- Ca2BiSb2 (Immm), +2.4% biaxial strain in the (100) plane: DFT-HSE06 (remark: without LO-TO splitting) highest-frequency Γ mode without LO–TO splitting 177 cm^-1
- In$_2$YSbTe$_6$ (Pm, no. 6), on the lattice of BiIn2SbTe6: r2SCAN+rVV10 (remark: without LO-TO splitting) highest-frequency Γ mode without LO–TO splitting 184 cm^-1
- Zr2Fe2Al (Immm): DFT-r2SCAN (remark: without LO-TO splitting) highest-frequency Γ mode without LO–TO splitting 338 cm^-1
- delafossite AgAlO2 (R-3m), +2.4% biaxial strain in the (10-10) plane, other dimensions held: r2SCAN+D4 (remark: without LO-TO splitting) highest-frequency Γ mode without LO–TO splitting 668 cm^-1; vs experiment: unstrained AgAlO2 (3-layer polytype, R-3m): highest zone-centre phonon = 711 cm⁻¹ (powder, Raman)